Formula  Space group  Theory  Incompressibility [GPa]  expt.
Cs2VF6  Cmcm, No. 63  r²SCAN+U  27  -
HfZr4N5  I4/m, No. 87  DFT-PBEsol  273  -
LaSc2O4  Cmcm, No. 63  DFT-r2SCAN  171  -
ScMg2Au3  P-3m1, No. 164  DFT-r2SCAN  100  -
AlSiTe  P-3m1, No. 164  DFT-r2SCAN  25  -
MgHg2  I4/mmm, No. 139  DFT-r2SCAN  51  -
Th3Cd2C  P4132  DFT-r2SCAN  83  -
Li4IrO5  I4/m  DFT-r2SCAN  83  -
Mn8Rh  I4/mmm  DFT-r2SCAN  92  -
SrMnO2I  Cmcm  r²SCAN+U  48  -
hexagonal CdSe  -  r²SCAN+rVV10  54  bulk modulus = 53 GPa
RbSbTeO6  P312  DFT-r2SCAN  57  -
Mn6CoRu  Cmmm, No. 65  DFT-r2SCAN  118  -
ScFeCo2  R-3m  DFT-r2SCAN  146  -
Y2ZrO5  Pnma, No. 62  r²SCAN+rVV10  192  -
Mn3Ni  P63/mmc  DFT-r2SCAN  113  -
Mg2(BO3)F  Pnma, No. 62  DFT-PBEsol  125  -
hexagonal Nd2O3  -  r²SCAN+rVV10  139  bulk modulus = 142 GPa (XRD under pressure)
ThPd  Cmcm, No. 63  DFT-r2SCAN  104  -
Mg2Ga2Se2S3  P-3m1, No. 164  r²SCAN+rVV10  43  -
BaCa5O6  C2/m  DFT-r2SCAN  104  -
Ta5Mo4Fe  P4/mmm, No. 123  DFT-r2SCAN  232  -
stannite Cu2HgSnS4  -  r²SCAN+rVV10  75  -
ScTiNi2Sn2  P-4m2, No. 115  DFT-r2SCAN  119  -
Cs2Na2B10O17  C2/c, No. 15  DFT-r2SCAN  37  -
Y3FeO6  Cmc21, No. 36  r²SCAN+U  148  -
LaRhSi  P213, No. 198  r²SCAN+rVV10  109  -
Al2CS  P-3m1  DFT-r2SCAN  44  -
Hf3CBi  Cmcm  r²SCAN+rVV10  134  -
BaCaMgP2  P3m1, No. 156  DFT-r2SCAN  47  -
Be2PN3  Cmc21, No. 36  DFT-r2SCAN  231  -
Nb5Ge3C  P63/mcm, No. 193  DFT-r2SCAN  195  -